Calculated properties

## Cs2Pd3Se4 (space group Fmmm)
GGA-PBEsol results
volume: 28.3 Å³/atom

## ordered BeSiP1.5Sb0.5 (space group C2)
HISS+SOC results
electron effective mass m*: 0.29 m0

## ordered AlI0.5Cl0.5Br2 (space group P1)
r2SCAN+D3(BJ) results
volume: 28.2 Å³/atom

## ordered ScSi0.5Ge0.5Te3 (space group R3)
rVV10 results
volume: 31.4 Å³/atom

## Cu2ZnAl (space group Fm-3m), using the Ir2ZnAl cell parameters
HSEsol results
DOS near E_F (about ±0.2 eV): 0.148 states/eV per atom

## In2Al2N3P (space group Cm)
AM05 results
volume: 15.1 Å³/atom

## ordered InAs0.25Sb0.75 (space group P3m1)
PET-OMat-S (machine-learned potential) results
frequency of the lowest Γ-point optical mode (negative values denote imaginary frequencies): 25.20 1/cm

## Ta4W5 (space group P-3m1)
GGA-PBEsol results
remark: without LO-TO splitting
highest-frequency Γ mode without LO–TO splitting: 200 1/cm

## PdIn2 (space group P4/mmm)
optB88-vdW results
DOS near E_F (about ±0.2 eV): 0.373 states/eV per atom
average electron speed at the Fermi level: 9.941 10⁵ m/s

## BAl3P3Sb (space group Amm2)
GGA-PBEsol results
remark: doubtful
relative permittivity ε_r (electronic contribution, averaged over directions): 10.12
polarization-averaged long-wavelength refractive index: 3.181

## Nb4S3Se5 (space group P3m1)
HSE06+D3(BJ) results
formation energy per atom: -1.07 eV per atom

## Zr2SnPtTe8 (space group P3m1)
r2SCAN+rVV10 results
DOS near E_F (about ±0.4 eV): 0.298 states/eV per atom

## VTaNbC3 (space group P4mm)
r²SCAN results
volume: 10.6 Å³/atom

## Mn2CoMoO6 (space group R3)
HSE results
remark: doubtful
total magnetic moment per atom: 0.50 μB per atom

## Hf2TaMo3 (space group P4mm)
TM results
DOS near E_F (about ±0.2 eV): 1.016 states/eV per atom

## IrCu3 (space group Pm-3m)
DFT-LDA results
remark: doubtful
DOS near E_F (about ±0.2 eV): 0.696 states/eV per atom

## HfTi2Au (space group P4/mmm)
PET-OMat-S (machine-learned potential) results
K_0: 116 GPa

## CaHOBr (space group P6_3mc), using the SrHOBr cell parameters
PET-OMAD-S (machine-learned potential) results
remark: without LO-TO splitting
highest-frequency Γ mode without LO–TO splitting: 3577 1/cm

## KCu4S3 (space group P4/mmm)
GGA-PBEsol results
volume: 16.7 Å³/atom

## CsLiSnBr4Cl2 (space group C2), (001) in-plane biaxial strain of -1%
PET-MAD-S 1.6 (machine-learned potential) results
E_strained − E_unstrained: 0.569 meV atom⁻¹
mean in-plane stress (negative in compression): -0.261 GPa

## Ge9C (space group R3m), -0.8% axial strain in the [0001] direction
r²SCAN results
DOS near E_F (about ±0.2 eV): 0.064 states/eV per atom
E_strained − E_unstrained: 0.744 meV atom⁻¹
σ_uniaxial (tensile > 0): -1.433 GPa

## LaCuO3 (space group R-3c), +2.4% axial strain in the [11-20] direction
GGA-PBEsol results
volume: 11.3 Å³/atom
observed: unstrained LaCuO3 (R-3c): volume 11.54 Å³/atom (diffraction)

## Mo2O2BrCl7 (space group P1)
rVV10 results
electron effective mass m*: 1.70 m0

## TiMo2Ru3 (space group P4/mmm)
PET-OMAD-S (machine-learned potential) results
remark: without LO-TO splitting
highest-frequency Γ mode without LO–TO splitting: 294 1/cm

## La2TaNb3Ir4 (space group C222)
r²SCAN results
crystallographic density D_x: 11.76 g cm⁻³
average nearest-neighbor distance ⟨d_NN⟩: 2.754 Å
cell parameter a: 6.342 Å
b-axis lattice constant: 10.59 Å
unit-cell edge length c: 6.332 Å
average distance between Ta and its 4 nearest neighbours: 2.581 Å

## Ca5NbO6 (space group C2/m), +1.2% axial strain in the [100] direction
PET-OMat-S (machine-learned potential) results
volume: 13.7 Å³/atom

## NbTa2C2 (space group R-3m)
MACE-MPA-0 (machine-learned potential) results
second-order elastic constant C44: 141.5 GPa
Poisson's ratio from the Hill-averaged bulk and shear moduli: 0.276
aggregate compressional wave velocity V_P: 6.520 km/s
speed of sound (shear waves, polycrystal): 3.628 km/s
elastic Debye temperature θ_D: 512.8 K

## TiGe (space group Cmcm)
r²SCAN results
DOS near E_F (about ±0.2 eV): 0.478 states/eV per atom
average electron speed at the Fermi level: 2.857 10⁵ m/s

## NbZn (space group P4/mmm)
r²SCAN results
formation energy per atom: -0.12 eV per atom

## Nb2V3Al (space group R-3m)
HSE12s results
DOS near E_F (about ±0.2 eV): 0.788 states/eV per atom

## YSc2InP (space group P4/mmm)
HISS results
calculated E_gap: 0.00 eV

## V2CuGa (space group Pmmm)
optPBE-vdW results
volume: 13.4 Å³/atom